Within MEAM (force field), MoPt2 [#71] is found to have an atomic volume of 14.9 Å3/atom. When it is measured, the volume is 14.77 Å³/atom (diffraction). Within DFT-LDA, a bismuth-on-molybdenum substitution in gamma-molybdenum monocarbide [#187] (1 in 18) (remark: doubtful: it includes the strain energy of another functional's geometry) is found to have an energy of substitution of 8.08 eV.